Computed values

When Cs2SnCl2I2 (I4/mmm, #139) (+1.6% (100) biaxial strain) is calculated with HISS+SOC, the calculated electronic band gap is 2.15 eV. As measured, unstrained Cs2SnCl2I2 (I4/mmm) has an optical gap of 2.62 eV.

When Ta2Nb2CN (P3m1) (+1% biaxial strain in the (11-20) plane) is calculated with HSE06, the calculated electronic band gap is 0.00 eV.

When CuAl3As2Se2 (P-4m2, #115) is calculated with HSE06, the calculated electronic band gap is 2.07 eV.

When SrMg2AsP (P-3m1, #164) (SL with (m, n) = (2, 2)) is calculated with B1WC, the calculated electronic band gap is 2.04 eV.

When InTaO4 (C2/m, #12) (under uniaxial strain of +1.5% in the [010] direction, other dimensions fixed) is calculated with RS-DDH, the calculated electronic band gap is 5.86 eV.

We ran HSEsol+SOC on La2GaZn2Ge (P-6m2, #187) and found that its calculated electronic band gap is 0.00 eV.

When Na2SiN2 (C2/m, #12) is calculated with r2SCAN, the calculated electronic band gap is 0.47 eV.

When Sr2Au (Pnnm, #58) (under biaxial strain of +2.4% in the (010) plane, other dimensions fixed) is calculated with OFR2, the calculated electronic band gap is 0.00 eV.

When CuAgBr2 (P-4m2, #115) is calculated with r2SCANh, the calculated electronic band gap is 1.60 eV.

When ordered ZnS0.75Se0.25 (Amm2, #38) is calculated with PBEsol, the calculated electronic band gap is 1.69 eV.

We ran RS-DDH on HfZr2TiO8 (P-42m, #111) and found that its calculated electronic band gap is 5.42 eV.

When RuN2 (Pnnm, #58) (uniaxial strain ε = +1.5% along [001]) is calculated with HSE06, the calculated electronic band gap is 0.00 eV.